Computed values

r2SCAN gives PdPtGeSi (space group Pm) (-2.4% uniaxial strain along [001]) a calculated band gap of 0.0 eV. GFN1-xTB (tight binding) predicts that GeSi₂ (space group Cm, #8) (uniaxial ε_[001] = +1.5%, ε_⊥ = 0) (remark: doubtful: the gap is so narrow that the bands may be inverted) has an electron effective mass of 0.32 m_e. PBE0@PBE gives ordered Mg₀.₅Zn₀.₅O (space group P3m1, #156) (-2.25% axial strain in the [112̄0] direction) a calculated band gap of 3.8 eV. As measured, Mg0.5Zn0.5O (alloy) has a band gap of 4.5 eV (film, metastable solid solution). PBEsol gives BaSrHf2O6 (space group P4/mmm) a volume of 14 Å³/atom. PBE gives Ca5Ge3H (space group I4/mcm) a lattice constant a of 7.760 Å, a lattice constant c of 14.52 Å, a density of 3.185 g/cm³ and a mean distance to the nearest neighbour of 2.577 Å. Experimentally, it has a = 7.722, c = 14.66 Å. PBEsol gives cobalt aluminide (CoAl) (space group Cm, #8) a formation energy of -0.4 eV/atom. Measurements on CoAl (ξ) find a formation enthalpy of -110 kJ/mol. LDA predicts that CrFeCoSi (space group F4̄3m, #216) (at 10 GPa) has a magnetic moment of 0.5 μB/atom. In experiments on CrFeCoSi (alloy, Fm-3m) at ambient pressure, the saturation moment per atom is 0.705 μB (saturation magnetization). SevenNet-0+D3(BJ) (machine-learned potential) predicts that 39R-silicon carbide has a formation energy of -0.3 eV/atom. In the lab, SiC (F-43m) shows a formation enthalpy of -73.1 kJ/mol (give or take 0.033, at 298 K).